crystal, space group, functional, result, lab value
L12 PdCu3, Pm-3m, vdW-DF-cx, cell volume per atom 12.3 Å³/atom, volume = 12.56 Å³/atom (diffraction)
half-Heusler LuPtBi, F-43m, PBE, length of lattice vector a 6.680 Å, "a = 6.586 Å (295 K, powder X-ray diffraction refinement)"